| Crystal | Symmetry | Case | Method | Average volume per atom [Å3/atom] | measured |
|---|---|---|---|---|---|
| MoNbZr | P3m1 | - | hybrid DFT (HSE06) | 18 | - |
| Si4Ge3Sn | Cm | - | DFT (PBEsol) | 23 | - |
| Al4Cu2Pt | Cmmm | - | hybrid DFT (HSE06) | 15 | - |
| Al2Ti5 | C2/m | - | DFT (PBEsol) | 16 | - |
| RhCaN | P42/mmc | - | PET-OMAD-S (machine-learned potential) | 15 | - |
| VZr2HfN4 | P3m1 | - | r²SCAN+SOC | 11 | - |
| SrRaSTe | R3m | - | DFT (r2SCAN) | 37 | - |
| ZnMgLi2N2 | R3m | - | PET-MAD-S 1.6+D3(BJ) (machine-learned potential) | 10 | - |
| Sc2PN | P4/mmm | - | DFT (r2SCAN) | 15 | - |
| AlGa2BP4 | P3m1 | - | r²SCAN+rVV10+SOC | 18 | - |
| Ca6SiGeO2 | Fm-3m | - | DFT (r2SCAN) | 21 | - |
| Al4In2N3As3 | P3m1 | - | hybrid DFT (HSE06) | 18 | - |
| BiCu2In | Pmmn | - | hybrid DFT (HSE06) | 20 | - |
| Au2Ag8InSb | C2/m | - | N12 | 18 | - |
| ZnSr2SeO6 | Fm-3m | - | hybrid DFT (HSE06) | 12 | - |
| HgNa2SiS3Se | Cm | - | DFT (r2SCAN) | 23 | - |
| VMoSi4 | C2/m | - | DFT (r2SCAN) | 13 | - |
| InAgZr2 | Pmmm | - | hybrid DFT (HSE06) | 21 | - |
| Nb5Ti | Cmmm | at 7.5 GPa | hybrid DFT (HSE06) | 17 | - |
| Ca3GeO | Imma | - | DFT (LDA) | 20 | Ca3GeO (Pm-3m): volume 21.14 Å³/atom (diffraction) |
| Zr3Sc2N4 | P-3m1 | - | BEEF-vdW | 13 | - |
| Li2MgGeS2Se2 | C2 | - | DFT (r2SCAN) | 22 | - |
| Fe4Al3GaGe4 | I4mm | - | SevenNet-l3i5 (machine-learned potential) | 15 | - |
| hexagonal OsB | - | - | TPSS | 10 | - |